First-principles data

Q: What does PBEsol give for RhZr2Y (No. 99)?
A: The cell volume per atom is 21.3 Å³/atom.

Task: estimate the rev-vdW-DF2 result for HfMo5 (P4/mmm).
Answer: cell volume per atom 16.4 Å³/atom

Task: estimate the r²SCAN-L result for indium bismuthide (No. 129) ((001) biaxial strain, ε = +1.6%).
Answer: cell volume per atom 32.1 Å³/atom
Measurements on unstrained InBi (P4/nmm) find a volume of 29.88 Å³/atom (diffraction).

Task: estimate the HSE06 result for ordered CaSe0.8Te0.2 (No. 71).
Answer: cell volume per atom 27.5 Å³/atom

Q: What does revTPSS give for SnCaS3 (No. 167)?
A: The cell volume per atom is 23.2 Å³/atom.

Q: What does PBEsol+U give for tetragonal strontium stannate?
A: The cell volume per atom is 13.5 Å³/atom.
In the lab, SrSnO3 (Pnma) shows a volume of 13.13 Å³/atom (diffraction).

Task: estimate the PBEsol result for Ba3Cu2O5 (Immm).
Answer: cell volume per atom 15.8 Å³/atom

Task: estimate the MACE-MPA-0 (machine-learned potential) result for BeBaGeO4 (No. 8).
Answer: cell volume per atom 15.0 Å³/atom

Q: What does LDA give for Ti3InN (Pm-3m) (-1% biaxial strain in the (001) plane)?
A: The cell volume per atom is 13.9 Å³/atom.

Q: What does r2SCAN give for LiSr4B3N6 (Im-3m)?
A: The cell volume per atom is 14.7 Å³/atom.
As measured, LiSr4B3N6 (Im-3m) has a volume of 14.80 Å³/atom (diffraction).

Q: What does r2SCAN give for Cu2Be2Ca3As4 (No. 164)?
A: The cell volume per atom is 19.1 Å³/atom.

Task: estimate the PET-OMAD-S (machine-learned potential) result for ordered MgS0.2Se0.8 (No. 71) (at 4 gigapascals).
Answer: cell volume per atom 18.6 Å³/atom

Task: estimate the PET-OMAD-S+D3(BJ) (machine-learned potential) result for α-tungsten hexachloride (at 8 gigapascals).
Answer: cell volume per atom 18.8 Å³/atom
As measured, WCl6 (R-3) at ambient pressure has a volume of 25.50 Å³/atom (diffraction).

Q: What does mBEEF give for awaruite (FeNi3)?
A: The cell volume per atom is 10.7 Å³/atom.
Experimentally, it has a volume of 11.14 Å³/atom (diffraction).

Task: estimate the MACE-MPA-0+D3(BJ) (machine-learned potential) result for CsPdO6I (P312).
Answer: cell volume per atom 17.8 Å³/atom

Task: estimate the HSE06 result for Hf2Ir (I4/mcm).
Answer: cell volume per atom 20.0 Å³/atom

Task: estimate the PET-OMat-S (machine-learned potential) result for Zn2MgO3 (No. 119) (at 15 gigapascals).
Answer: cell volume per atom 11.2 Å³/atom

Q: What does LDA give for AlNiPdBa (No. 160)?
A: The cell volume per atom is 21.3 Å³/atom.

Task: estimate the PBEsol result for B2 RuV (No. 221) (uniaxial [111] strain of +3%).
Answer: cell volume per atom 13.3 Å³/atom
In the lab, unstrained RuV (Pm-3m) shows a volume of 13.50 Å³/atom (diffraction).

Task: estimate the PBEsol result for BaAs2 (C2/c).
Answer: cell volume per atom 27.5 Å³/atom
Measurements on BaAs2 (Pc) find a volume of 28.99 Å³/atom (diffraction).

Q: What does HSE06 give for AlCoIrZr (No. 216) ((001) biaxial strain, ε = -1.2%)?
A: The cell volume per atom is 15.0 Å³/atom.

Q: What does LDA give for In2Ni3Se2 (No. 166)?
A: The cell volume per atom is 16.1 Å³/atom.

Task: estimate the PBEsol result for Bi2Cs2O5 (No. 1).
Answer: cell volume per atom 23.2 Å³/atom

Task: estimate the r²SCAN+rVV10 result for Ag2GeMoN4 (No. 82).
Answer: cell volume per atom 13.5 Å³/atom